{"formula": "La8Te", "sg": "P-62m", "xc": "PW91", "DOS near EF (about ±0.4 eV) [states/eV per atom]": 1.426}
{"formula": "NbCoSn", "sg": "F-43m", "case": "(110) surface, 10.4 Å film", "xc": "DFT-PBEsol", "computed band gap Eg [eV]": 0.00}
{"formula": "Sr2HfTiO6", "sg": "I4/m", "xc": "DFT (LDA)", "average ε∞": 5.267}
{"formula": "InGaAlN3", "sg": "Cm", "case": "(010) surface, 14.7 Å film", "xc": "DFT (LDA)", "computed band gap Eg [eV]": 1.37}
{"formula": "Ca2N", "sg": "R-3m", "experiment": "a = 3.627, c = 18.972 Å (298 K, diffraction)", "xc": "DFT-PBEsol", "a-axis length [Å]": 3.562, "cell parameter along the c axis [Å]": 19.05, "density [g/cm^3]": 2.241, "average distance from each atom to its closest neighbor [Å]": 2.404, "shortest nearest-neighbor distance [Å]": 2.404}
{"formula": "Ti3Co2NiGeSi2", "sg": "Pm", "xc": "DFT-PBEsol", "E_f [eV/atom]": -0.80}
{"formula": "Rb2Ca2AsSb", "sg": "P4mm", "case": "As_{Sb}^{0}, under +1.5% of biaxial strain in the (001) plane, 24-atom cell, from the pure elements", "xc": "DFT-PBEsol", "E_form [eV]": -0.12}
{"formula": "Pr2Co2I", "sg": "P63/mmc", "xc": "DFT-PBE", "DOS near EF (about ±0.4 eV) [states/eV per atom]": 2.699, "near-EF spin polarization [%]": 75.96, "maximum spin magnetic moment on a single atom [Bohr magnetons]": 2.219}
{"formula": "TiGaCl6", "sg": "R3", "case": "sheet, 2 layers", "xc": "DFT (LDA)", "maximum spin magnetic moment on a single atom [Bohr magnetons]": 0.604}
{"formula": "3R-MoSe2", "case": "2D sheet, 4 layers", "xc": "DFT (LDA)", "remark": "doubtful", "electron affinity [eV]": 4.47}
{"formula": "TiWN", "sg": "P3m1", "case": "(11-20) surface, 4.5 Å film", "xc": "DFT-PBEsol", "vacuum work function [eV]": 3.43}
{"formula": "GeSiC", "sg": "P3m1", "case": "(11-20) surface, 8.3 Å film", "xc": "DFT-PBE", "average distance from each atom to its closest neighbor [Å]": 1.939, "slab thickness d between the centres of the outermost atoms [Å]": 9.215, "shortest nearest-neighbor distance [Å]": 1.826}